Computed values

alpha-ZrSi [Pnma] by GGA-PBE → density of states within about 0.4 eV of the Fermi energy 0.311 states/eV per atom
YScO3 [R-3c], at 1.5 GPa by r²SCAN → atomic volume 12.4 Å³ per atom
CuO4Zn3 [C2/m, No. 12] by SevenNet-l3i5 (machine-learned potential) → atomic volume 10.3 Å³ per atom
KNbO3 [Amm2], +0.75% shear strain between [100] and [010] by MACE-MPA-0 (machine-learned potential) → strain energy per atom 0.191 meV per atom, shearing stress (τ) 0.591 GPa
CoFe3 [P4/mmm] by GGA-PBE → net spin moment 2.35 Bohr magnetons per atom; vs measured: CoFe3 (phase not stated): saturation moment per atom = 2.5 μB (approximate peak value of Fe-Co alloys near this composition)
BiCl3, two-dimensional structure, in the unit cell of YCl3 by GGA-PBE (remark: without LO-TO splitting) → highest optical phonon frequency at Γ 248 1/cm
ordered InTe0.125S0.125Se0.75 [Cm, No. 8], -1.6% (100) biaxial strain by r2SCAN+D3(BJ) → longest In bond length in the first coordination shell 2.786 Å
NbS8TiW2 [P3m1, No. 156], +2% (0001) biaxial strain by r2SCAN+rVV10 → calculated electronic band gap 0.00 eV
Au3CdSn [P3m1, No. 156] by GGA-PBEsol → density of states within about 0.2 eV of the Fermi energy 0.287 states/eV per atom
romarchite (OSn), -2.25% (001) biaxial strain by PBE+D3(BJ) → atomic volume 17.0 Å³ per atom; vs measured: unstrained OSn (P4/nmm): volume = 17.48 Å³/atom (diffraction)
anhydrite (CaSO4) [Cmcm], +0.5% biaxial strain in the (100) plane by r2SCAN+rVV10 → calculated electronic band gap 6.74 eV
CuF [I4/mmm, No. 139] by SevenNet-l3i5 (machine-learned potential) → E_form -0.95 eV atom⁻¹
Al2NP [R3m, No. 160] by PET-OMat-S+D3(BJ) (machine-learned potential) → atomic volume 14.8 Å³ per atom
ZrTiCu2 [Cm], +1% uniaxial strain along [001] by GGA-PBEsol → longest Ti bond length in the first coordination shell 3.224 Å, strain averaged over the two transverse directions -0.723 %
B3NP2 [Imm2, No. 44], +2% (100) biaxial strain by HSE06@PBE → calculated electronic band gap 1.39 eV
ordered SrHf0.5Zr0.5O3 [I4/m, No. 87] by MACE-MPA-0+D3(BJ) (machine-learned potential) → lowest zone-center optical phonon frequency (negative if imaginary) -84.38 1/cm